| Compound | Symmetry | System | experiment | Method | Remark | Result |
|---|---|---|---|---|---|---|
| half-Heusler TiPtGe | #216 | ε$_{biax}$ = -0.8% in the (001) plane | - | GGA-PBEsol | without LO-TO splitting | top zone-centre optical mode 252 cm-1 |
| CoNiIn$_2$ | #123 | - | - | RPBE | - | heat of formation 0.05 eV/atom |
| FeAsCl | #31 | - | - | GGA-PBEsol | - | cell length a 3.390 angstrom; lattice constant b 5.722 angstrom; c 4.855 angstrom; mass per unit volume 5.862 g/cc; ⟨d$_{NN}$⟩ 2.250 angstrom; min. Cl–1NN distance 2.275 angstrom |
| NaLiTa2O6 | R3 | - | - | MACE-MPA-0 (machine-learned potential) | - | atomic volume 11.7 Å^3/atom |
| Cs$_2$RbAgF$_6$ | #225 | - | - | r²SCAN | - | heat of formation -2.30 eV/atom |
| Hf$_3$NbO$_8$ | #38 | - | - | SevenNet-0 (machine-learned potential) | - | atomic volume 11.2 Å^3/atom |
| NiAuRuAl | #47 | external pressure of 9 GPa | - | GGA-PBEsol | - | atomic volume 12.9 Å^3/atom |
| BiSb3Te6 | R3m | - | - | CHGNet 0.3.0+D3(BJ) (machine-learned potential) | - | atomic volume 32.0 Å^3/atom |
| ZrSi4C5 | P3m1 | - | - | PET-OMAD-S (machine-learned potential) | without LO-TO splitting | top zone-centre optical mode 878 cm-1 |
| ZrSn$_3$S$_8$ | - | 2D sheet | - | HSE | - | calculated electronic band gap 1.66 eV |
| PbHg$_4$S$_5$ | #44 | ε$_{biax}$ = -2% in the (100) plane | - | HSE06@PBE | - | calculated minimum vertical band gap 1.436 eV |
| CrAsO$_4$ (chromic arsenate) | #63 | - | - | LDA | not the ground state | largest atomic spin magnetic moment 2.333 μB |
| Mg$_6$S$_4$SeTe | #156 | - | - | GGA-PBEsol | without LO-TO splitting | top zone-centre optical mode 395 cm-1 |
| SnMgO$_2$ | - | 2D sheet, uniaxial Δa/a$_0$ = -1.5%, with a the shortest lattice vector | - | GGA-PBE | - | ⟨d$_{NN}$⟩ 2.058 angstrom; thickness between the outermost atoms 1.483 angstrom; min. Sn–1NN distance 2.258 angstrom; distance from Sn to its farthest first-shell neighbor 2.260 angstrom; in-plane lateral strain 1.032 % |
| HfWO$_5$ | #25 | - | - | GGA-PBEsol | - | atomic volume 14.0 Å^3/atom |
| ordered Sn$_{0.625}$Ge$_{0.375}$ | #8 | - | - | GGA-PBEsol | - | electronic DOS in a window of about ±0.2 eV centered on the Fermi energy 0.085 states/eV per atom |
| AgAuF$_4$ (silver tetrafluoroaurate) | #140 | at the lattice parameters of NaAuF$_4$ | - | HSE06@PBE | - | calculated electronic band gap 3.00 eV |
| w-boron nitride | #186 | - | BN (hexagonal, AA' stacking, P63/mmc): highest zone-centre phonon = 1367 cm⁻¹ (infrared spectroscopy) | PET-OMAD-S (machine-learned potential) | without LO-TO splitting | top zone-centre optical mode 1130 cm-1 |
| ordered Mg$_{0.5}$Cd$_{0.5}$WO$_4$ | #3 | at the lattice parameters of MgZnW$_2$O$_8$ | - | optB88-vdW | doubtful | harmonic mean of the directional hole effective masses 1.589 m₀ |
| PtRuNi$_2$Si$_4$ | #6 | - | - | GGA-PBE | - | mean distance d$_{avg}$ of the 10 nearest atoms from the Ru site 2.615 angstrom |
| B20 manganese silicide | #198 | -2.4% biaxial strain in (001), no Poisson relaxation | - | MACE-MPA-0 (machine-learned potential) | - | strain energy 18.41 meV/atom; ⟨σ$_∥$⟩ (tension positive) -10.72 GPa |
| InGaPAs | P3m1 | - | - | GGA-PBE | - | heat of formation -0.29 eV/atom |
| MoRu$_2$Co | #123 | - | - | GGA-PBE | - | Debye temperature Θ$_D$ from the average sound velocity 524.5 K |
| ordered Cs$_{0.5}$Rb$_{0.5}$AgF$_3$ | #123 | P4/mmm-ordered, unlike-pair fraction 33% | - | LDA | - | electronic DOS in a window of about ±0.4 eV centered on the Fermi energy 0.254 states/eV per atom |
| ordered Ti$_{0.5}$Zr$_{0.5}$O$_2$ | #115 | external pressure of 4 GPa | Ti0.5Zr0.5O2 (orthorhombic, Pbcn) at ambient pressure: density = 5.15 g/cm³ (theoretical density from unit cell) | GGA-PBEsol | - | cell length a 3.465 angstrom; c 5.089 angstrom; mass per unit volume 5.519 g/cc; ⟨d$_{NN}$⟩ 1.983 angstrom; mean distance d$_{avg}$ of the 8 nearest atoms from the Ti site 2.129 angstrom |
| alpha-quartz silicon(IV) oxide | - | external pressure of 6 GPa | SiO2 (quartz, P3121) at ambient pressure: a = 4.916, c = 5.405 Å; SiO2 (β-quartz (low-temperature, trigonal), P3121) at ambient pressure: density = 2.65 g/cm³ (298 K) | GGA-PBEsol | - | cell length a 4.713 angstrom; c 5.280 angstrom; mass per unit volume 2.947 g/cc; ⟨d$_{NN}$⟩ 1.615 angstrom; min. O–1NN distance 1.615 angstrom; distance from O to its farthest first-shell neighbor 1.623 angstrom |
| TiIn$_3$O$_6$ | #146 | - | - | PET-OMat-S (machine-learned potential) | - | bulk modulus 134 GPa |
| ordered Mg$_{0.25}$Cd$_{0.5}$Zn$_{0.25}$O | #156 | - | - | GGA-PBE | - | cell length a 3.438 angstrom; c 11.37 angstrom; mass per unit volume 5.399 g/cc; ⟨d$_{NN}$⟩ 2.047 angstrom |
| PdNiZn$_2$ | #47 | shear strain of +3.6% between the [100] and [001] directions | - | PET-OMat-S (machine-learned potential) | - | wavenumber of the lowest-lying optical phonon at the Brillouin zone centre (negative if imaginary) 124.8 cm-1 |
| VAg$_3$ | #221 | - | - | GGA-PBEsol | - | electronic DOS in a window of about ±0.2 eV centered on the Fermi energy 0.710 states/eV per atom; average Fermi velocity 3.347 10⁵ m/s; near-E$_F$ spin polarization 39.66 %; largest atomic spin magnetic moment 2.985 μB |
| ordered In$_{0.25}$Ga$_{0.25}$Al$_{0.5}$Sb | #25 | - | - | LDA | without LO-TO splitting | top zone-centre optical mode 324 cm-1 |
| Zr$_3$N$_2$O$_3$ | #36 | ε$_{biax}$ = -0.75% in the (001) plane | - | r²SCAN | - | cell length a 3.937 angstrom; lattice constant b 10.67 angstrom; c 10.86 angstrom; mass per unit volume 5.091 g/cc; ⟨d$_{NN}$⟩ 2.068 angstrom; min. N–1NN distance 2.038 angstrom |